First-principles data

| Formula | Space group | Case | Functional | Remark | Calculated band gap [eV] | experiment |
|---|---|---|---|---|---|---|
| AlTaO4 | P-4m2 | - | r2SCAN | - | 3.52 | - |
| Ru4Ge3Sn | R3 | +1.6% biaxial strain in the (0001) plane | r2SCAN+rVV10 | doubtful: so small a gap may close between the k-points | 0.06 | - |
| hexagonal MgSc2C2 | #187 | - | PBE | doubtful: the gap is so narrow that the bands may be crossed or inverted | 0.09 | - |
| trigonal Mg2CdZn3O6 | #156 | - | mBJ | - | 1.64 | - |
| wurtzite BeTe | P63mc | - | GW (G₀W₀@PBE) | - | 3.07 | BeTe (F-43m): band gap = 2.8 eV (indirect) |
| trigonal SiC5 | #156 | - | r2SCAN | - | 1.71 | - |
| Ga2AlP2As | P3m1 | - | r2SCAN+D3(BJ) | - | 1.82 | - |
| rhombohedral AgBiSe2 | R-3m | - | PBEsol | doubtful: the gap is so narrow that the bands may be crossed or inverted | 0.04 | AgBiSe2 (P-3m1): band gap = 0.6 eV (at an unstated temperature) |
| MgAu2SiS4 | - | two-dimensional crystal | PBE | - | 1.96 | - |
| rhombohedral ordered Sn0.125Si0.375Ge0.5 | #160 | biaxial ε∥ = -2.4%, (10-10) plane | LDA | - | 0.00 | - |
| Y2PbSnO6 | R32 | - | r2SCAN | - | 1.42 | - |
| tetragonal MgAl2ZrO6 | #123 | - | HSE06@PBE | - | 3.87 | - |
| hexagonal BaSnGe3O9 | #188 | - | HSE06@PBE | - | 4.80 | - |
| orthorhombic TiWO5 | #51 | - | r2SCAN | - | 0.73 | - |
| trigonal Rb3Sb2Cl9 | #150 | cell parameters taken from Cs3Sb2Cl9 | PBE0@PBE | - | 3.66 | - |
| tetragonal Pb2ZrHfO6 | #123 | - | AM05 | - | 2.39 | - |
| tetragonal SrSnO2 | #99 | - | HSEsol | - | 1.66 | - |
| rhombohedral Zn2AsF | #160 | under an applied pressure of 15 GPa | PW91 | - | 0.00 | - |
| Ir2GeSi | Pmn21 | - | SCAN | - | 0.00 | - |
| rhombohedral MgSiO3 (magnesium metasilicate) | #155 | uniaxial strain ε = -2.4% along [1-100] | PBE | - | 4.91 | unstrained MgSiO3 (enstatite, Pbca): band gap = 8.8 eV (300 K, normal-incidence specular reflectance) |
| hexagonal La2O2S | P-3m1 | +2.4% biaxial strain in the (10-10) plane, other dimensions held | HSE06@PBE | - | 4.31 | - |
| demicheleite-(I) (bismuth sulfoiodide) | - | +3% [010] uniaxial strain, lateral dimensions fixed | PBE+D3 | - | 1.57 | unstrained BiSI (Pnma): band gap = 1.51 eV (powder, diffuse reflectance) |
| trigonal LaLuO3 (lanthanum lutetium oxide) | #156 | biaxial ε∥ = +1.2%, (0001) plane | TPSS | - | 4.24 | unstrained LaLuO3 (perovskite, Pnma): optical gap = 5.6 eV |
| ordered SnS0.5Se0.5 | - | two-dimensional crystal, cell parameters taken from Ge2SSe | PBE | - | 0.98 | - |
| trigonal Hg6SSe4Te | #156 | cell parameters taken from Cd6SSe4Te | r2SCAN | - | 0.00 | - |
| monoclinic GeTe3S | #8 | - | HSE06 | - | 0.00 | - |
| chalcopyrite copper aluminum diselenide | - | cell parameters taken from CuGaSe2 | PBE | - | 0.77 | unstrained CuAlSe2 (chalcopyrite, I-42d): band gap = 2.71 eV |
| hexagonal NaSnP | #186 | +3% (10-10) biaxial strain, out-of-plane dimension fixed | HSE06 | - | 0.98 | unstrained NaSnP (P63mc): band gap = 0.95 eV (powder, diffuse reflectance) |
| PbSi3C2Ge2 | Pm | +2% uniaxial strain along [001] | PBE | - | 0.00 | - |
| RbBr | P63/mmc | - | PBE0 | - | 5.88 | RbBr (Fm-3m): band gap = 7.2 eV |
| B3SbN2As2 | P3m1 | - | r2SCAN | - | 0.00 | - |
| orthorhombic ordered Sn0.5Ge0.5O | #36 | under an applied pressure of 3 GPa | HSE06@PBE | - | 2.03 | - |